Computed values

BiSbSeTe2 in R3m was studied in DFT-LDA, where its elastic constant C44 equals 39.57 GPa and its Poisson's ratio (Hill average) equals 0.248.

Within DFT (PBEsol), the (001) surface plane of cobalt palladium silicide (CoPdSi2) in P2_1 (thickness t = 4.6 Å) is found to have a surface energy of 1.21 J/m2.

A neutral missing N atom (v_{N}) (site 1 of 2) in In4N2PSb in P1 (supercell size: 32 atoms, reference: pure elements) was studied in DFT (PBEsol), where its defect formation energy equals -1.33 eV.

Within DFT (PBE), substitutional Cd on the Al site (Cd_{Al}) in rhombohedral BiAlO3 (sublattice concentration 1/8) (remark: doubtful: it includes the strain energy of another functional's geometry) is found to have a substitution energy of 7.09 eV.

Within DFT (PBEsol), a neutral missing Al atom (v_{Al}) (site 3 of 3) in intermetallic CuAl5 in Cmmm (36-atom supercell) is found to have a mean outward shift of the defect site's first shell of neighbours of -0.049 Å and a largest shift of a host atom of 0.209 Å.

S substituting for N (site 2 of 2) in beta-Si3N4 in P63/m (1 in 16) was studied in DFT-LDA, where its calculated widest gap near the Fermi level equals 3.058 eV and its calculated gap between filled and empty levels equals 0.000 eV. Measurements on undoped Si3N4 (cubic spinel, Fd-3m) find a band gap of 4.8 eV (powder, soft X-ray absorption and emission spectroscopy).

Within r²SCAN+rVV10, a 2D sheet of In5GaTe2Se4 in Cm (2 ML) is found to have a hole mass (harmonic mean over directions) of 1.440 m_e.

Substitutional Cd on the In site (Cd_{In}) (next to 1 In and 3 Se) in ordered InTe0.5Se0.5 in P6_3mc (sublattice concentration 1/16) was studied in rev-vdW-DF2 (remark: doubtful: the moment doesn't fit the electron count, so bands are partly filled on this k-mesh), where its calculated gap between filled and empty levels equals 0.000 eV.

Substitutional N on the S site (N_{S}) (next to 3 Cd and 1 Zn) in ordered Cd0.5Zn0.5S in P3m1 (N doping level: 25%) was studied in PBE0 (remark: doubtful), where its calculated widest gap near the Fermi level equals 1.021 eV, its net spin moment of the cell equals 0.360 μB and its largest spin moment on one atom equals 0.276 μB.

Within DFT (PBE), the (11-20) surface plane of InBAs2 in P3m1 (thickness t = 7.5 Å) is found to have an ionization energy of 4.55 eV.

A sheet of In3Se2S in Cm (2 layers) was studied in optB88-vdW (remark: doubtful), where its electron affinity equals 4.84 eV.

Within HSE06 hybrid DFT, Li4La4SiGe5 in Cm is found to have a calculated band gap of 0.00 eV.

Within DFT (PBE), intermetallic Cs3KAg2Bi2 in Pm is found to have an energy of formation of -0.33 eV/atom.

Within WC, the (100) surface plane of lanthanum manganese ruthenium silicide (LaMnRuSi2) in I-4m2 (thickness t = 8.1 Å) is found to have a density of states within about 0.2 eV of the Fermi level of 0.625 states/eV per atom, a spin polarisation near the Fermi level of -0.87 % and a largest spin moment on one atom of 3.223 μB.

HfTiGe2Si2 in C2 was studied in revPBE (remark: doubtful: it includes the strain energy of another functional's geometry), where its energy of formation equals -0.40 eV/atom.

Within PBE+D3(BJ), substitutional Sb on the Se site (Sb_{Se}) in CdI2-type hafnium diselenide (sublattice concentration 1/18) (remark: doubtful) is found to have a net spin moment of the cell of 0.163 μB and a largest spin moment on one atom of 0.033 μB.

A neutral missing Ru atom (v_{Ru}) in SRO (SrRuO3) in Cmcm (supercell size: 30 atoms, reference: pure elements) was studied in optB88-vdW (remark: doubtful: it includes the strain energy of another functional's geometry), where its defect formation energy equals 2.79 eV.

Within PBE+D3, a neutral missing Ga atom (v_{Ga}) (site 3 of 3) in ordered Ga0.5Al0.5N in Cm (36-atom supercell) is found to have a net spin moment of the cell of 3 μB and a largest spin moment on one atom of 0.634 μB.

orthorhombic magnesium silicon nitride was studied in DFT (PBEsol), where its energy of formation equals -1.28 eV/atom.

Substitutional Cl on the Se site (Cl_{Se}) (site 1 of 3) in HfSnSe3Te in P3m1 (Cl doping level: 16.7%) was studied in r2SCAN meta-GGA, where its density of states within about 0.4 eV of the Fermi level equals 0.237 states/eV per atom.

BiSbAs2O10 in P-1 was studied in BLYP, where its hole mass (harmonic mean over directions) equals 2.543 m_e.

The (001) surface of baddeleyite-type NbNO in P21/c (10.2 Å film) was studied in DFT-LDA (remark: doubtful: it includes the strain energy of another functional's geometry), where its surface energy equals 1.93 J/m2.

The (001) surface plane of rutile hafnium oxide (thickness t = 6.4 Å) was studied in DFT (PBEsol), where its ionization energy equals 6.49 eV.

Within PET-OMat-S (machine-learned potential), Sb substituting for As (next to 3 Hf and 6 Ru) in Hf3Ru3As2P in P3 (1 in 6) is found to have a substitution energy of 0.98 eV.

Within DFT-LDA, a thin (0001)-oriented layer of rhodium (Rh) (approximately 11 Å thick) is found to have a density of states within about 0.2 eV of the Fermi level of 1.649 states/eV per atom.

A neutral F vacancy in LiBaF3 in Pm-3m (40-atom cell) was studied in r2SCAN meta-GGA, where its mean outward shift of the defect site's first shell of neighbours equals 0.068 Å and its largest shift of a host atom equals 0.068 Å.

A neutral Ge antisite on the As site (Ge_{As}) in a sheet of GeAsSe (24-atom supercell) was studied in rSCAN (remark: doubtful), where its electron affinity equals 4.90 eV.

Sc2Ta2Al3GaSi4 in C2 was studied in DFT (PBE), where its density of states within about 0.4 eV of the Fermi level equals 0.653 states/eV per atom and its energy of mixing from ScTaGa2Si2 and ScTaAl2Si2 in the C2 structure equals 0.901 meV/atom.

Within BLYP, the (100) surface plane of yttrium titanium silicide (YTiSi) in P4/nmm (thickness t = 8.1 Å) (remark: doubtful) is found to have a net moment of 0.19 μB/atom.

The (010) surface plane of titanium chromium oxide (TiCrO4) in Cmmm (thickness t = 13.0 Å) was studied in DFT (PBE), where its work function equals 5.99 eV.

The (110) surface plane of cadmium telluride (CdTe) (thickness t = 7.0 Å) was studied in HSE06 hybrid DFT, where its calculated band gap equals 2.23 eV. Experimentally, bulk CdTe (F-43m) has a band gap of 1.49 eV (300 K).

Within vdW-DF-cx, the (100) surface plane of ordered W0.5Mo0.5 in C2/m (thickness t = 8.9 Å) is found to have a work function of 4.41 eV.